Simulation summary

GGA-PBE gives Mg5As2O10 in P-1 a bulk modulus of 107 GPa.
r2SCAN+D4 gives IrSe2Br in P21/c a calculated density of 7.94 g/cm3 and an energy above the convex hull of competing phases of 24 meV per atom.
r2SCAN+rVV10 gives NaLiN in I4/mmm a largest local moment of 0.27 μ_B, a net magnetization of 0.10 T, a magnitude of the spin polarization at the Fermi level of 23 % and an energy advantage of parallel spin alignment over the best alternative arrangement of 6 meV per magnetic atom.
HSE06 hybrid DFT predicts that SbTeI in C2/m has a theoretical band gap of 1.29 eV. In the lab, SbTeI (phase not stated) shows an optical gap of 1.25 eV (along c, E parallel to c).
r2SCAN meta-GGA gives NaLa2CuTe6 in P4/nmm a magnetic moment per atom of 0.00 μB/atom.
r2SCAN+rVV10 predicts that K2CuAuBr6 in P21/c has a heat of formation of -0.99 eV/atom.
r2SCAN meta-GGA gives NaCo2S2 in P-3m1 (remark: the magnetic order is undecided) a magnetic moment per atom of 0.00 μB/atom.
r2SCAN meta-GGA predicts that Y2HgGa3 in Fmmm (spin-unpolarized) has a calculated density of 7.59 g/cm3, a cohesive energy (E_coh) of 3.52 eV/atom and a DOS at the Fermi level of 0.49 per eV per atom.
r2SCAN meta-GGA gives Na2MnSnS4 in I-4 a calculated density of 2.84 g/cm3, an energy above the convex hull of competing phases of 29 meV per atom and a cohesive energy (E_coh) of 3.58 eV/atom.
r2SCAN meta-GGA predicts that Li2FeO2 in Immm has a largest local moment of 3.41 μ_B, a net magnetization of 0.00 T and an energy advantage of parallel spin alignment over the best alternative arrangement of -24 meV per magnetic atom.
HSE06 hybrid DFT gives NbAs in I41md a theoretical band gap of 0.00 eV. In the lab, it shows a band gap of 0 eV (metallic, no gap).
r2SCAN+U gives NaFeO3 in Fd-3m a largest local moment of 2.78 μ_B, a net magnetization of 0.62 T and an energy advantage of parallel spin alignment over the best alternative arrangement of 7.6 meV per magnetic atom.